Simulation summary

Experimentally, GeSe (Pnma) has a smallest direct gap of 1.15 eV (single crystal, room-temperature absorption) and a band gap of 1.16 eV (orthorhombic). orthorhombic GeSe was studied in hybrid DFT (HSE06), where its theoretical direct band gap equals 0.37 eV and its theoretical Eg (with SOC) equals 0.31 eV.
Within r2SCAN+rVV10, triclinic As4Te4 (P-1) (NM calculation) is found to have a theoretical direct band gap of 0.72 eV.
Within hybrid DFT (HSE06), orthorhombic BaCaSi (Pnma) is found to have a theoretical direct band gap of 0.66 eV.
orthorhombic SmPtGeBr7 (Ibam) was studied in r2SCAN+rVV10 (remark: 4f levels left out), where its theoretical direct band gap equals 1.81 eV.
Within hybrid DFT (HSE06), triclinic NaCuSn2F10·2H2O (P1) is found to have a theoretical direct band gap of 1.97 eV and a theoretical Eg (with SOC) of 1.82 eV.
Within hybrid DFT (HSE06), orthorhombic Mg2AsN3 (Cmc2_1) is found to have a theoretical direct band gap of 4.29 eV, a density ρ of 3.84 g cm⁻³ and a formation energy ΔEcp relative to the most competing phases of -87 meV/atom.
Within hybrid DFT (HSE06), hexagonal Ni2Mo3O8 (P6_3mc) is found to have a theoretical direct band gap of 2.86 eV and a density ρ of 6.30 g cm⁻³.
Within hybrid DFT (HSE06), orthorhombic SrV3NSe4 (Pmmn) is found to have a theoretical direct band gap of 1.04 eV and a density ρ of 5.19 g cm⁻³.